DFT results

## In<sub>4</sub>Ga<sub>3</sub>P<sub>3</sub>Sb<sub>4</sub> in P1, no. 1, Al<sub>In</sub> defect (site 2 of 4), 1 in 8
HISS+SOC results
theoretical largest energy gap near the Fermi level: 0.931 eV
theoretical ε(lowest unoccupied) − ε(highest occupied): 0.931 eV

## TaNiGa in P31m, no. 157, Sn<sub>Ga</sub> defect, 1 in 9
DFT (LDA) results
N(E) within ~0.4 eV of E<sub>F</sub>: 0.636 states/eV per atom

## YAuAgAl in F-43m, no. 216
DFT-PBEsol results
bulk modulus K: 105 GPa

## ScHf<sub>4</sub>Rh<sub>5</sub>(110) slab in P4/mmm, no. 123, 4.6 Å film
DFT (r2SCAN) results
work function: 3.89 eV

## HfZr<sub>12</sub>Zn<sub>3</sub> in P4/mmm, no. 123, Vac<sub>Zr</sub><sup>0</sup> defect (site 2 of 5), 32-atom cell, from the pure elements
PET-OMAD-S (machine-learned potential) results
energy of formation: 1.78 eV

## Mo2CoAl9 in P1, neutral Co-on-Al antisite (site 1 of 5), 36-atom cell, from the pure elements
hybrid DFT (HSE06) results
remark: doubtful: it includes the strain energy of another functional's geometry
energy of formation: -2.23 eV

## RuSbAs(010) slab in P2<sub>1</sub>/c, no. 14, 12.8 Å film
HISS+SOC results
theoretical band gap: 0.79 eV

## D022 titanium trialuminide, vanadium atom occupying an Al lattice site (site 2 of 2), 1 in 27
r2SCAN+SOC results
N(E) within ~0.4 eV of E<sub>F</sub>: 0.479 states/eV per atom

## Ba<sub>3</sub>In<sub>2</sub>O<sub>6</sub> in I4/mmm, no. 139
hybrid DFT (HSE06) results
theoretical largest energy gap near the Fermi level: 2.097 eV
theoretical ε(lowest unoccupied) − ε(highest occupied): 2.097 eV
measured: band gap = 2.8 eV (tetragonal, powder)

## Mg<sub>5</sub>Au<sub>6</sub>Ga in C2/m, no. 12, Vac<sub>Au</sub><sup>0</sup> defect (next to 6 Au, 2 Ga and 6 Mg), 24-atom cell
hybrid DFT (HSE06) results
remark: doubtful
N(E) within ~0.4 eV of E<sub>F</sub>: 0.267 states/eV per atom

## Hf<sub>4</sub>GeC<sub>2</sub>Bi in P-6m2, no. 187
PET-OMAD-S (machine-learned potential) results
bulk modulus K: 140 GPa

## V<sub>10</sub>Mo(100) slab in C2/m, no. 12, 5.3 Å film
DFT (r2SCAN) results
theoretical band gap: 0.00 eV

## La6BiSe5 in C2/m
PET-OMAD-S (machine-learned potential) results
Hill shear modulus: 23.31 GPa
polycrystalline Young's modulus (Hill): 62.71 GPa
Voigt-Reuss-Hill Poisson ratio ν<sub>VRH</sub>: 0.345
aggregate compressional wave velocity V<sub>P</sub>: 3.766 km/s
speed of sound (shear waves, polycrystal): 1.832 km/s
Debye temperature Θ<sub>D</sub> from the average sound velocity: 200.3 K

## Pd<sub>8</sub>GaTe<sub>2</sub>(001) slab in P-1, no. 2, 12.7 Å film
DFT-PBEsol results
N(E) within ~0.2 eV of E<sub>F</sub>: 0.453 states/eV per atom

## BaSrPdAl in R3m, no. 160, Al<sub>Pd</sub><sup>0</sup> defect, 28-atom cell
DFT (r2SCAN) results
mean outward displacement of first-shell atoms from the defect site: 0.058 Å
largest displacement magnitude among host-lattice atoms: 0.058 Å

## SrNi3O4 in Pm-3n
OFR2 results
atomic volume: 10.5 A^3/atom